| crystal | symmetry | system | method | remark | calculated least direct gap [eV] | experimental value |
|---|---|---|---|---|---|---|
| pyrite-type nickel disulfide | - | - | r2SCAN+D3 | - | 0.89 | - |
| rock-salt calcium telluride | Fm3̄m | - | SCAN | - | 3.05 | - |
| δ-aluminum oxyhydroxide | Pmn2₁ | - | HSEsol | - | 8.10 | - |
| zircon-type lutetium orthovanadate | I4₁/amd | - | vdW-DF2 | - | 2.71 | band gap = 3.79 eV (normal-incidence reflectance maximum) |
| cubic strontium fluoride | Fm3̄m | - | vdW-DF3-opt2 | - | 6.82 | - |
| fluorite uranium dioxide | - | based on the r²SCAN + U crystal structure | LC-ωPBE | - | 8.58 | band gap = 2.0 eV (fluorite) |
| Tl₂BiP₂S₇ | C2/c | geometry optimized at the r²SCAN+rVV10 level | G0W0 from r2SCAN, plus r2SCAN's shift by spin-orbit coupling | - | 2.72 | - |
| rutile SnO2 | P42/mnm | - | HSE | - | 2.93 | band gap = 3.3 eV (powder, diffuse-reflectance absorption edge) |
| scandium aluminate perovskite | - | - | vdW-DF3-opt2 | - | 4.80 | - |
| cubic boron antimonide | - | geometry: r2SCAN | PBEsol-1/2 | - | 2.95 | - |
| M'-yttrium tantalate | P2/c | geometry: r2SCAN | QSGW with the vertex | - | 7.49 | YTaO4 (C2/c): optical gap = 5.0 eV (single crystal, absorption edge from Tauc plots of polarized transmittance) |
| CsInCl₃ | I4/m | geometry optimized at the r²SCAN+rVV10 level | r2SCANh | - | 2.73 | optical gap = 3.0 eV (charge-ordered distorted double perovskite, 300 K, optical absorbance) |
| Pb₂VO₂(SeO₃)₂Cl | P2₁ | - | vdW-DF-cx | - | 1.45 | - |
| chalcopyrite silver aluminum sulfide | - | geometry: r2SCAN | an optimally tuned hybrid with spin-orbit coupling | - | 3.83 | band gap = 3.13 eV (single crystal, room-temperature gap) |
| Rb₅Li₆B₁₁O₂₂ | C2 | - | optB86b-vdW | - | 4.55 | - |
| cubic GeTe | Fm-3m | - | r2SCAN+D3 | - | 0.11 | - |
| IrS₂ (iridium disulfide) | Pnma | - | BLYP | - | 0.48 | optical gap = 0.9 eV (orthorhombic, polycrystal, p-type) |
| 2H-tungsten diselenide | - | geometry optimized at the r²SCAN+rVV10 level | HISS | - | 2.00 | smallest direct gap = 1.62 eV (spectroscopic ellipsometry) |
| griceite (lithium fluoride) | - | - | rev-vdW-DF2 | - | 9.08 | band gap = 13.7 eV (single crystal, optical absorption) |
| RbPb₂Br₅ | I4/mcm | - | r2SCAN+rVV10 | - | 3.48 | optical gap = 3.42 eV (polarized optical absorption edge) |
| orthorhombic lanthanum indate | - | geometry: r2SCAN | CAM-B3LYP | - | 7.33 | - |
| Rb2In2(Te4O10)(TeO3)2 | P-1 | on the r2SCAN structure | PBE0 | - | 5.14 | - |
| LiSrBO₃ | P2₁/c | geometry: r2SCAN | HSE06 with spin-orbit coupling | - | 6.49 | - |
| TlHgCl3 | Pnma | - | r2SCANh | - | 3.79 | band gap = 2.74 eV (single crystal, 292 K, optical absorption edge) |
| chalcopyrite AgInS2 | I-42d | on the r2SCAN structure | LAK | - | 1.18 | band gap = 1.87 eV (chalcopyrite, 300 K) |
| KSbSe2 | P-1 | - | HSE | it relaxed far from the starting structure | 1.98 | - |
| orthorhombic lanthanum gallate | - | geometry: r2SCAN | G0W0 from r2SCAN | - | 5.95 | band gap = 4.4 eV (orthorhombic perovskite) |
| half-Heusler GdPdBi | - | - | AM05 | - | 0.09 | band gap = 0.07 eV (polycrystal, thermal activation of resistivity above room temperature) |
| Tl2CdSnSe4 | I-42m | - | HSEsol | - | 0.96 | band gap = 1.39 eV (optical) |
| perovskite lanthanum scandate | - | geometry: r2SCAN | CAM-B3LYP | - | 9.08 | band gap = 6.0 eV (onset of optical conductivity) |
| body-centered orthorhombic beryllium hydride | - | - | HSEsol | - | 6.29 | - |
| 3R-copper gallium oxide | - | - | PBE0 | - | 4.56 | CuGaO2 (Pna21): band gap = 1.47 eV (powder, diffuse reflectance absorption edge) |